DFT results

Compound & Space group & Functional & Formation energy per atom [eV per atom] & lab value \\
\hline
LiFeCl6 & P-1, #2 & r2SCAN meta-GGA & -0.92 & - \\
BaLaTe2 & P4/mmm & r2SCAN meta-GGA & -1.90 & - \\
IrCu & R-3m, #166 & GGA-PBEsol & 0.12 & - \\
Ni3Si2 & R-3m, #166 & optPBE-vdW & -0.39 & Ni3Si2 (Cmc21): formation enthalpy = -228 kJ/mol (thermochemical value of Oelsen and Samson-Himmelstjerna) \\